When SrSnF4 (space group P4/nmm) is calculated with r2SCAN, the volume is 15.9 Å³/atom.

We ran r2SCAN on MnLiSb (space group P-3m1, No. 164) and found that its volume is 21.1 Å³/atom.

When BaAu (space group Fm-3m) is calculated with r2SCAN, the volume is 36.8 Å³/atom. Experimentally, BaAu (Pnma) has a volume of 32.83 Å³/atom (diffraction).

We ran optB86b-vdW on PtPdLi4 (space group P6/mmm, No. 191) and found that its volume is 13.6 Å³/atom.

When lithium tetrahydridoborate (space group Cc, No. 9) is calculated with r2SCAN+rVV10, the volume is 8.0 Å³/atom.

We ran r2SCAN on Ga2GeO5 (space group P-1, No. 2) and found that its volume is 10.6 Å³/atom.

We ran r2SCAN on PtLaSb (space group P6_3mc, No. 186) and found that its volume is 25.6 Å³/atom.

We ran HSE06 on CaTlF3 (space group Pm-3m, No. 221) and found that its volume is 18.0 Å³/atom.

When ThPdN (space group P4/nmm, No. 129) is calculated with r2SCAN+rVV10, the volume is 19.5 Å³/atom.

When ordered Mg0.5Hg0.5O (space group R-3m, No. 166) is calculated with r2SCANh, the volume is 13.2 Å³/atom.

We ran r2SCAN+rVV10 on Cd3CuCsS4 (space group P3m1, No. 156) and found that its volume is 24.7 Å³/atom.

We ran r2SCAN on trisodium arsenide (space group P6_3/mmc, No. 194) and found that its volume is 24.7 Å³/atom. As measured, it has a volume of 25.17 Å³/atom (diffraction).

When Pt2KAs2 (space group C2/m, No. 12) is calculated with r2SCAN+rVV10, the volume is 22.6 Å³/atom.

When Pt3K2O4 (space group R-3m, No. 166) is calculated with r2SCAN, the volume is 18.6 Å³/atom.

When BePtGe (space group C222_1, No. 20) is calculated with r2SCAN, the volume is 14.5 Å³/atom.

When Co2FeP6 (space group Pnnm, No. 58) is calculated with r2SCAN, the volume is 12.8 Å³/atom.

We ran r2SCAN on Co3Ta3Sb4 (space group I-43d, No. 220) and found that its volume is 17.2 Å³/atom.

We ran r2SCAN+rVV10 on Pd5ZnSe (space group P4/mmm) and found that its volume is 15.4 Å³/atom.

When CuGeP2 (space group P-4m2) is calculated with r2SCAN+rVV10, the volume is 18.3 Å³/atom.

We ran r2SCAN on Al4CS4 (space group I-4, No. 82) and found that its volume is 18.4 Å³/atom.

We ran r2SCAN+rVV10 on GaInS3 (space group Cmc2_1, No. 36) and found that its volume is 22.3 Å³/atom.

We ran r2SCAN on VMnN2 (space group P4/mmm, No. 123) and found that its volume is 9.1 Å³/atom.

When Mo4NbZr (space group P4/mmm, No. 123) is calculated with r2SCAN, the volume is 16.9 Å³/atom.

We ran r2SCAN on NaYTiO4 (space group P-421m) and found that its volume is 12.5 Å³/atom.

We ran r2SCAN on TmB2C2 (space group P4/mbm, No. 127) and found that its volume is 9.8 Å³/atom. As measured, it has a volume of 9.86 Å³/atom (diffraction).

We ran r2SCAN on Ba2ZrPoO6 (space group R-3) and found that its volume is 15.9 Å³/atom.

We ran r2SCAN on tantalum monohydride (space group Cccm, No. 66) and found that its volume is 10.2 Å³/atom.

When Sr6Mg2CO16B4 (space group Fd-3, No. 203) is calculated with r2SCAN, the volume is 12.9 Å³/atom.

When TiOsP (space group P-62m) is calculated with r2SCAN, the volume is 13.8 Å³/atom.

We ran r2SCAN on PtPd2Mg2Na (space group P4/mmm, No. 123) and found that its volume is 16.5 Å³/atom.

When RhRbTe2 (space group R-3m, No. 166) is calculated with r2SCAN+rVV10, the volume is 28.9 Å³/atom.

We ran r2SCAN on Pb3As2 (space group R-3m, No. 166) and found that its volume is 29.5 Å³/atom.